First-principles data

Gd2Ni12As7 (P-6)
functional: PBEsol
electronic density of states near the Fermi level (within about 0.4 eV): 0.618 states/eV per atom
spin polarisation in the vicinity of the Fermi level: -7.76 %
maximum local spin moment: 6.978 μB

ordered Cd₀.₂₅Zn₀.₇₅Te (P-4m2)
functional: HSE06
theoretical largest Eg near the Fermi energy: 1.953 eV
theoretical HOMO-LUMO energy gap ΔEHL: 1.953 eV

Ba2Bi2S5 (C2/m), (110) surface, 9.7 Å film
functional: HSE06
mean nearest-neighbour distance: 2.724 Å
geometric slab thickness excluding atomic radii: 8.620 Å
shortest interatomic distance d_min: 2.527 Å

FeSeO₃F (P2₁/c)
functional: r2SCAN
remark: not the ground state
length of lattice vector a: 5.019 Å
lattice constant b: 5.148 Å
unit-cell parameter c: 12.42 Å
experiment: a = 4.956 Å (single crystal, 293 K, single-crystal diffraction, on the paper's own axes)

delta′-NbN (P6₃/mmc), Al_Nb defect, 1 of 18 replaced
functional: PBEsol
energy of substitution: 1.92 eV

intermetallic YbZnPb, film, in (10-10) orientation,, thickness ~8 Å, Hg replacing the outermost Zn atoms
functional: r2SCAN
electron work function: 4.38 eV

CuGaOS (P21/c)
functional: SevenNet-0 (machine-learned potential)
remark: doubtful: it relaxed to a cell whose proportions differ from the given one's by over 8%
bulk modulus B0: 27 GPa

HfZrCN (100) (I-4m2), t_film = 4.6 Å
functional: LDA
remark: doubtful
electronic density of states near the Fermi level (within about 0.2 eV): 0.319 states/eV per atom

Hg3ZnTe4 (R3m), (11-20) surface, 11.3 Å film
functional: PBEsol
valence band maximum below the vacuum level: 4.92 eV

hexagonal Pd₂Ge
functional: HSE06
electronic density of states near the Fermi level (within about 0.4 eV): 0.192 states/eV per atom

ordered MoS₀.₅SeTe₀.₅, Br_S defect in a sheet, doped with 25% bromine
functional: mTASK
remark: doubtful
electron affinity χ: 3.39 eV

TiMoTe4 (P-3m1), Se substituting for Te (site 1 of 4), 1 in 24
functional: PET-MAD-S 1.6 (machine-learned potential)
remark: doubtful: it includes the strain energy of another functional's geometry
energy of substitution: -0.73 eV

copper bismuth oxide CuBi₃O₆ (P2/m)
functional: PBEsol
shear modulus (VRH average): 35.57 GPa
Young's modulus (Voigt–Reuss–Hill average): 94.97 GPa
Poisson's ratio (Voigt–Reuss–Hill average): 0.335
polycrystalline P-wave velocity: 3.969 km/s
transverse acoustic velocity vT in polycrystalline form: 1.977 km/s

ScPd2AgGa2 (P-3m1)
functional: LDA
remark: doubtful: it includes the strain energy of another functional's geometry
enthalpy of formation: -0.63 eV atom⁻¹

strontium calcium germanide SrCaGe (P31m), Zr_Sr defect, 1 of 9 replaced
functional: r2SCAN
total magnetic moment per cell: 2 μB
maximum local spin moment: 0.950 μB

Sr2SiO4 (Fddd), (010) surface, 5.1 Å film
functional: HSE06
theoretical band-gap energy: 4.05 eV